Formula, Symmetry, Case, observed, Functional, Remark, Volume [Å³ per atom]
ZrTi2S3Se3, P3m1, -, -, r2SCAN+D3(BJ), -, 22
Br1 C4 I1 K2 N4, #12, -, -, PET-OMAD-S (machine-learned potential), -, 25
Al1 O6 Ru1 Sr2, #225, "biaxial ε_∥ = +1.5%, (001) plane", -, r²SCAN, not the ground state, 12
Hf1 Nb2 P6 Sc3, #12, -, -, r²SCAN, -, 18
Lu4SiGe3S4, I-42m, -, -, PBEsol, -, 19
SrBrCl, P4/mmm, 2 + 2 superlattice, -, r²SCAN, -, 31
Ba2CaSnTe4, P2/m, -, -, AM05, -, 37
Au3 Ca1 Sc2, #123, -, -, PBEsol, -, 20
Hf1 Si1 Ti1, #189, -, -, rev-vdW-DF2, -, 17
As2 Hf1 Nb1 Si2, #99, -, -, r²SCAN, -, 17
titanium nitride, #187, -, TiN (Fm-3m): volume = 9.51 Å³/atom (diffraction), LAK, -, 10
Cu1 Ni1, #38, -, -, SevenNet-l3i5 (machine-learned potential), -, 11